Calculated properties

Measurements on LiCrO2 (R-3m) find a bulk modulus of 161 GPa (powder, 300 K, synchrotron X-ray diffraction in a diamond anvil cell with neon). layered LiCrO2 in R-3m was studied in r²SCAN+U, where its bulk elastic modulus equals 139 GPa. Within r²SCAN+rVV10, TiNBr in P4/nmm, no. 129 is found to have a bulk elastic modulus of 40 GPa. Within r²SCAN+rVV10, Te4S in C2, no. 5 is found to have a bulk elastic modulus of 21 GPa. Within r²SCAN+rVV10, KTlIn2TeSe3 in C2, no. 5 is found to have a bulk elastic modulus of 27 GPa.